Calculated properties

With PBE, we obtain for iron substituting for nickel (FeNi) (next to 1 Ge, 6 Ni and 6 Si) in rhombohedral Ni₄GeSi₃ (R3, #146) (1-in-16 replacement) (remark: doubtful: the average over energy may be far from the value at the Fermi level itself, and can even change the other way) a density of electronic states g(E) within roughly 0.4 eV on either side of the Fermi level of 0.416 states/eV per atom. With PBEsol, we obtain for rhombohedral NiPtFeMn (R3m, #160) (remark: not the ground state) a magnetization M of 1.73 μB/atom. With HSE06, we obtain for I substituting for Te (site 4 of 4) in Sc4GeTe7 (P-3m1) (1 in 21) a calculated widest DOS gap near the Fermi level EF of 0.851 eV and a calculated occupied-unoccupied gap of 0.000 eV. With PBE, we obtain for the (11-20) trigonal Si₂GeSn surface (P3m1, #156) (H-terminated 4.1 Å slab) an ionization potential of 5.43 eV. In the lab, ZnSe (F-43m) shows an electron affinity of 4.09 eV (300 K). Calculations on the (10-10) 2H-ZnSe surface (10.3 Å thick layer) with PBEsol yield an electron affinity (EA) of 3.95 eV. Experiment gives AlAs (F-43m) an ionisation energy of 6 eV. With PBE, we obtain for the (11-20) wurtzite AlAs surface (4.0 Å thick layer) an ionization potential of 5.70 eV. With PET-OMat-S (machine-learned potential), we obtain for a neutral gallium-on-scandium antisite defect (GaSc) in trigonal AlGaScN₃ (P3m1, #156) (24-atom supercell, referenced to the pure elements) a defect formation enthalpy ΔHf of 3.71 eV. With HSE06@PBE, we obtain for the (10-10) hexagonal Li₃N surface (P6/mmm, #191) (9.4 Å thick layer) a calculated Eg^dir of 2.097 eV. With WC, we obtain for an isolated sheet of TiSe₂ (biaxially strained in-plane by +3%) a density of electronic states g(E) within roughly 0.4 eV on either side of the Fermi level of 0.254 states/eV per atom. With PET-OMat-S+D3(BJ) (machine-learned potential), we obtain for an isolated sheet of Ga₅In₃Se₈ (remark: doubtful: the cell and its end members may not have kept one structure) an enthalpy of mixing from the two-dimensional end members InSe and GaSe of the same structure type of 12.41 meV atom⁻¹. Calculations on orthorhombic TiGeSi (Fdd2, #43) with LDA yield a length of lattice vector a of 4.847 Å, a cell parameter along the b axis of 8.556 Å, a unit cell dimension c of 8.294 Å, a density of 5.737 g/cc, a mean nearest-neighbor separation of 2.551 Å and a smallest interatomic separation of 2.549 Å. With HSE06@PBE, we obtain for the (110) surface of CaGeN2 (I-42d) (3.8 Å film) an ionization potential of 5.16 eV. With PBEsol0, we obtain for scandium substituting for molybdenum (ScMo) in hexagonal MoWS₂Se₂ (P-6m2, #187) (1-in-4 replacement) (remark: doubtful: the moment doesn't fit the electron count, so bands are partly filled on this k-mesh) a calculated occupied-unoccupied gap of 0.000 eV, a net magnetic moment of the simulation cell (spin only) of 2.5 μB and a max. atomic spin moment ms of 0.546 μB. Calculations on a sheet of BiSb7S6Se6 with LDA (remark: doubtful: it includes the strain energy of another functional's geometry) yield an enthalpy of mixing from the two-dimensional end members Bi₄S₃Se₃ and Sb₄S₃Se₃ of the same structure type of -2.508 meV atom⁻¹. As measured, TaRb3O8 (I-42m) has a volume of 16.76 Å³/atom (diffraction). With MACE-MPA-0 (machine-learned potential), we obtain for tetragonal TaRb₃O₈ (I-42m, #121) a volume per atom of 17.8 Å^3/atom. With PBEsol, we obtain for the (010) orthorhombic NbTiHfN₃ surface (Imm2, #44) (6.5 Å thick layer) a surface energy per unit area of 1.60 J m⁻². With LDA, we obtain for the (010) orthorhombic NiSb₂ surface (Pnnm, #58) (6.4 Å thick layer) a work function φ of 4.56 eV. With LDA, we obtain for a neutral Ge-on-C antisite in Si4Ge3C (P-43m) (32-atom cell) an average outward displacement of the defect's nearest neighbors of 0.396 Å and a greatest distance moved by any host atom of 0.396 Å. With r2SCAN+D3(BJ), we obtain for PbCsBrCl₂ perovskite (P4/mmm, #123) (remark: doubtful: the cell and its end members may not have kept one structure) an E_mix (ref. CsPbCl₃ and CsPbBr₃, both Pm-3m) of 1.801 meV atom⁻¹. With LDA, we obtain for the (11-20) hcp Ir surface (4.1 Å thick layer) a density of electronic states g(E) within roughly 0.2 eV on either side of the Fermi level of 1.795 states/eV per atom. Calculations on orthorhombic Ti₃NbO₈ (Cmmm, #65) with LAK (remark: doubtful: it includes the strain energy of another functional's geometry) yield a ΔEf of -3.21 eV/atom. Calculations on a neutral aluminum-site vacancy (VAl) (site 1 of 3) in rhombohedral Al₃LuO₆ (R3, #146) (supercell of 40 atoms) with PBE0@PBE yield a calculated widest DOS gap near the Fermi level EF of 5.300 eV, a calculated occupied-unoccupied gap of 2.507 eV, a net magnetic moment of the simulation cell (spin only) of 3 μB and a max. atomic spin moment ms of 0.300 μB. Calculations on arsenic substituting for tellurium (AsTe) (site 4 of 4) in monoclinic SnGe₄SeTe₄ (Cm, #8) (1-in-12 replacement) with LDA (remark: doubtful: it includes the strain energy of another functional's geometry) yield a substitutional energy of 0.33 eV. Calculations on the (100) surface of Co3Pd (Imm2) (6.4 Å film) with PBEsol yield a density of electronic states g(E) within roughly 0.2 eV on either side of the Fermi level of 1.256 states/eV per atom, a spin polarization around the Fermi energy of -74.44 % and a max. atomic spin moment ms of 2.017 μB.